{"formula": "CSi₇", "sg": "Cm, no. 8", "xc": "PBEsol", "⟨dNN⟩ (C site, 4-fold coordination) [Å]": 2.034}
{"formula": "strontium zirconium ruthenium oxide (Sr₂ZrRuO₆)", "sg": "I4/m, no. 87", "case": "+4.5% isotropic strain within the (001) plane", "xc": "PBEsol", "density of states N(E) averaged over approximately EF ± 0.2 eV [states/eV per atom]": 0.269, "spin polarisation near the Fermi level [%]": -92.29, "largest on-site spin moment [Bohr magnetons]": 1.039, "E_strained − E_unstrained [meV atom⁻¹]": 49.22, "average in-plane stress (tensile positive) [GPa]": 12.90}
{"formula": "ruthenium(IV) oxide", "sg": "I4₁/amd, no. 141", "xc": "r²SCAN+rVV10", "V/N [Å3/atom]": 12, "lab value": "RuO2 (P42/mnm): volume 10.46 Å³/atom (diffraction)"}
{"formula": "HfSnSeS3", "case": "sheet, -1.6% uniaxial strain in its plane, at right angles to a shortest lattice vector", "xc": "revPBE", "remark": "doubtful: the gap is so narrow that the bands may be inverted", "direction-averaged hole mass mh (harmonic mean) [m₀]": 0.390}
{"formula": "B₈N₇P", "sg": "Cm, no. 8", "case": "uniaxial strain ∥ [100]: -0.8%", "xc": "PBE", "maximum first-shell bond length around boron [Å]": 1.823, "mean transverse strain ε_trans [%]": 0.086}
{"formula": "cesium hexabromoselenate", "sg": "Fm3̄m, no. 225", "case": "uniaxial strain ∥ [111]: +1.2%", "xc": "PBEsol", "theoretical energy band gap [eV]": 1.7}
{"formula": "CrNb₂CN₂", "sg": "Imm2, no. 44", "xc": "r2SCAN", "remark": "doubtful: it includes the strain energy of another functional's geometry", "formation energy from the elements [eV atom⁻¹]": -0.8}
{"formula": "B₄N₃P", "sg": "P3m1, no. 156", "xc": "PBE", "density of states N(E) averaged over approximately EF ± 0.2 eV [states/eV per atom]": 0.076}
{"formula": "Hf₂Si₂SeS", "sg": "P4mm, no. 99", "case": "uniaxial strain ∥ [001]: +1.5%", "xc": "MACE-MPA-0 (machine-learned potential)", "E_strained − E_unstrained [meV atom⁻¹]": 1.470, "stress along the uniaxial loading direction (positive for tension) [GPa]": 1.683}
{"formula": "InGa₃TeSe₃", "sg": "P3m1, no. 156", "case": "-0.75% isotropic strain within the (0001) plane", "xc": "PBE+D3(BJ)", "theoretical minimum direct energy gap [eV]": 0.520}
{"formula": "intermetallic Co₅Pd", "sg": "Amm2, no. 38", "case": "+3% isotropic strain within the (001) plane", "xc": "PBEsol", "theoretical energy band gap [eV]": 0.0}
{"formula": "manganese cobalt oxide (Mn₂CoO₃)", "sg": "P3̄m1, no. 164", "xc": "r2SCAN", "remark": "doubtful: it includes the strain energy of another functional's geometry", "formation energy from the elements [eV atom⁻¹]": -1.6}